First-principles data

Q: What does an optimally tuned hybrid with spin-orbit coupling give for trirutile ZnSb2O6 (single point on the r2SCAN geometry)?
A: The computed least direct gap is 3.48 eV.
Experimentally, it has a band gap of 3.35 eV (powder, UV-vis diffuse reflectance).